First-principles data

## ZrZn2 (P6_3/mmc, no. 194)
HSE06 results
volume per atom: 17.1 Å3/atom
measured: ZrZn2 (Fd-3m): volume 16.86 Å³/atom (diffraction)

## BaMg2O3 (Immm, no. 71), at a pressure of 4 GPa
r²SCAN results
volume per atom: 12.8 Å3/atom

## Ga3AlSb4 (P-4m2)
N12 results
volume per atom: 28.6 Å3/atom

## BaCaH2O2At2 (Cm, no. 8)
LDA results
volume per atom: 23.4 Å3/atom